First-principles data

When theta-Al2O3 is calculated with r2SCAN, at 300 K with vibrations, the equilibrium volume at 300 K (r2SCAN + phonons) is 9.46 Å3/atom. In the lab, it shows a volume of 9.37 Å³/atom (diffraction).
We ran r2SCAN, at 300 K with vibrations on Mg2B2O5 (space group P-1, No. 2) and found that its equilibrium volume at 300 K (r2SCAN + phonons) is 9.62 Å3/atom. Measurements on it find a volume of 9.57 Å³/atom (diffraction).
When ScSbO4 (space group P2/c, No. 13) is calculated with r2SCAN, at 300 K with vibrations, the equilibrium volume at 300 K (r2SCAN + phonons) is 11.76 Å3/atom.
When Fe4Al3 (space group I4/mmm, No. 139) is calculated with r2SCAN, at 300 K with vibrations, the equilibrium volume at 300 K (r2SCAN + phonons) is 12.88 Å3/atom.
When TlBaO3 (space group Imma) is calculated with r2SCAN, at 300 K with vibrations, the equilibrium volume at 300 K (r2SCAN + phonons) is 16.06 Å3/atom.
We ran r2SCAN, at 300 K with vibrations on ordered Hf0.5Zr0.5Fe2 (space group F-43m, No. 216) and found that its equilibrium volume at 300 K (r2SCAN + phonons) is 14.82 Å3/atom.